First-principles data

HfNb2C3 in P-3m1, (10-10) facet, slab thickness = 8.3 Å by MACE-MPA-0 (machine-learned potential) → surface energy 3.11 J/m²
AuBi2Sb in R-3m, (10-10) facet, slab thickness = 5.0 Å by hybrid DFT (HSE06) → density of states within about 0.2 eV of the Fermi level 0.173 states/eV per atom
CaMgAuAl in C2/m, (100) surface, 10.3 Å film by TASK → calculated band gap 0.00 eV
MoCo6Al in P-6m2, neutral Mo on the Co site (MoCo) (site 2 of 2), 24-atom supercell by hybrid DFT (HSE06) → density of states within about 0.4 eV of the Fermi level 0.358 states/eV per atom, spin polarisation near the Fermi level 4.18 %, net spin moment of the cell 24.51 μB, largest spin moment on one atom 1.815 μB
GaSiO3 in P-31m, (11-20) facet, slab thickness = 7.0 Å by DFT-PBEsol → ionization potential 7.35 eV
Sr2MgZnBi4 in I-4m2, (100) facet, slab thickness = 9.1 Å by hybrid DFT (HSE06) (remark: doubtful: it includes the strain energy of another functional's geometry) → surface energy 0.50 J/m²
ZrTiSe4 in P2/m, Sb atom occupying a Se lattice site (SbSe) (next to 2 Ti and 1 Zr), 1/16 substitution by r²SCAN+SOC → density of states within about 0.4 eV of the Fermi level 0.261 states/eV per atom
Ca2Rh6B in Fm-3m, (111) surface, 18.7 Å film by hybrid DFT (HSE06) → density of states within about 0.2 eV of the Fermi level 0.521 states/eV per atom
RuSi4P4 in P1 by hybrid DFT (HSE06) → calculated widest gap near the Fermi level 2.238 eV, calculated gap between filled and empty levels 2.238 eV [lab value: optical gap 1.9 eV (at an unstated temperature, by diffuse reflectance)]
Zr2V3Cr in R-3m, Ta atom occupying a vanadium lattice site (Ta_V), 1/12 substitution by hybrid DFT (HSE06) → density of states within about 0.4 eV of the Fermi level 0.806 states/eV per atom
KTcCl3 in Cc, neutral K vacancy (site 1 of 2), 40-atom cell, from the pure elements by DFT-PBEsol → formation energy 2.83 eV
RuIrCo3 in Imm2, (010) facet, slab thickness = 7.1 Å by DFT (r2SCAN) → density of states within about 0.2 eV of the Fermi level 1.093 states/eV per atom, spin polarisation near the Fermi level -18.80 %, largest spin moment on one atom 2.019 μB
LaGa2Al4 in Cmmm, (100) facet, slab thickness = 4.2 Å by DFT-PBEsol (remark: doubtful) → density of states within about 0.2 eV of the Fermi level 0.450 states/eV per atom
ScFe4P2 in P42/mnm by optB86b-vdW → density of states within about 0.4 eV of the Fermi level 1.034 states/eV per atom, spin polarisation near the Fermi level -15.18 %, largest spin moment on one atom 1.597 μB
Rb2CuAgZn2S4 in C2/m by hybrid DFT (HSE06) → volume 24.9 Å³ per atom
TiCoSi in P31m, W atom occupying a Si lattice site (WSi) (next to 6 Co and 3 Ti), 1/9 substitution by HSEsol+SOC → density of states within about 0.4 eV of the Fermi level 0.360 states/eV per atom
BaSr2La4O9 in R3 by hybrid DFT (HSE06) → energy of mixing from Ba3La4O9 and Sr3La4O9 in the R3 structure -0.909 meV/atom
Ga4Al4P5As3 in Pmm2, neutral As self-interstitial (As_i), 32-atom supercell, referenced to the pure elements by optPBE-vdW (remark: doubtful: it includes the strain energy of another functional's geometry) → formation energy 3.76 eV
LaCoNiAs2 in Cmme, P atom occupying an As lattice site (PAs) (4-fold site), 1/12 substitution by r²SCAN+SOC → substitution energy -0.53 eV
rhombohedral ScCuO2, Ge atom occupying an O lattice site (GeO), 1/14 substitution by WC (remark: doubtful: it includes the strain energy of another functional's geometry) → substitution energy 6.93 eV
GeAs2, neutral Ge on the As site (GeAs) (site 4 of 4) in a sheet, 48-atom supercell by DFT (LDA) → work function 4.90 eV
Mn10Ge3Si3 in P-62m, neutral vacancy on the Mn sublattice (VMn) (next to 3 Ge, 2 Mn and 3 Si), 32-atom supercell, referenced to the pure elements by MACE-MPA-0 (machine-learned potential) → formation energy 0.85 eV
La7YGe3Se5 in R3m by DFT-PBEsol → volume 27.8 Å³ per atom
Y2CoAl4Ge2 in I4/mmm, (001) facet, slab thickness = 9.7 Å by N12 → calculated band gap 0.00 eV
Y6CSe5 in C2/m by DFT (LDA) (remark: doubtful: it includes the strain energy of another functional's geometry) → formation energy -1.78 eV per atom
Ta3Nb2Au in P4/mmm, (101) facet, slab thickness = 12.6 Å by DFT (r2SCAN) → mean distance to the nearest neighbour 2.759 Å, distance between the film's outermost nuclei 11.24 Å, shortest distance between two atoms 2.605 Å
In3GaN2As2 in Cm by DFT (r2SCAN) → calculated band gap 0.00 eV
Y7Pt2Se2 in Imm2, neutral vacancy on the Pt sublattice (VPt), 33-atom supercell, referenced to the pure elements by DFT-PBEsol → formation energy 3.46 eV
TlGaO2 in Ima2, Mg substituting for Tl, 1 in 8 by PBEsol+D3(BJ) → net spin moment of the cell 1 μB, largest spin moment on one atom 0.271 μB
GaAl5As6 in P-4m2, Si atom occupying a Ga lattice site (SiGa), 1/4 substitution by optB88-vdW → calculated widest gap near the Fermi level 1.228 eV, calculated gap between filled and empty levels 0.000 eV
HfZr2S3Te3 in P1 by HSE06+D3(BJ) → density of states within about 0.4 eV of the Fermi level 0.125 states/eV per atom
Ge5Si9C2 in Cm, Pb atom occupying a Si lattice site (PbSi) (site 6 of 9), 1/27 substitution by GFN1-xTB (tight binding) → calculated gap between filled and empty levels 0.000 eV